According to DFT (PBE), a sheet of Sn2SSe [Pmc21] (3 layers) has a calculated energy gap of 0.8 eV.
At the HSE06@PBE level, orthorhombic AsIn3P2 [#44] shows a calculated energy gap of 0.9 eV.
According to HSE06 hybrid DFT, rhombohedral ordered AlP0.4As0.6(11-20) [#160] (8.0 Å film) has a calculated energy gap of 1.9 eV.
At the DFT (PBE) level, CaGa2P2 [P63/mmc] shows a calculated energy gap of 0.2 eV.
According to DFT (PBEsol), trigonal ordered Mg0.5Zn0.5O(11-20) [#156] (6.5 Å film) has a calculated energy gap of 2.2 eV. Experiment gives Mg0.5Zn0.5O (alloy) a band gap of 4.5 eV (film).
According to DFT (PBE), a two-dimensional structure of rhombohedral Sb2Te3 [#166] (1 layer) has a calculated energy gap of 0.8 eV. Experimentally, bulk Sb2Te3 (R-3m) has a band gap of 0.28 eV.
According to HSE06@PBE, Cd3ZnTe2Se2 [Cmm2] has a calculated energy gap of 1.4 eV.
According to DFT (PBEsol), the (001) surface of CoNiGeSi [P21] (13.8 Å film) has a calculated energy gap of 0.0 eV.
According to DFT-LDA, tetragonal LaMgSi [#109] has a calculated energy gap of 0.0 eV.
According to DFT-LDA, monoclinic ordered ZrSn0.5Ge0.5SiN4 [#6] has a calculated energy gap of 2.0 eV.
According to HSE06@PBE, Cs2Hg2Sb2SeS5 [Cm] has a calculated energy gap of 1.8 eV.
According to DFT (PBE), the (110) surface of NbN [I41md] (6.2 Å film) (remark: doubtful: the gap is so narrow that the bands may be crossed or inverted) has a calculated energy gap of 0.1 eV. As measured, bulk NbN (δ, cubic, Fm-3m) has a band gap of 0 eV (a metal, no gap).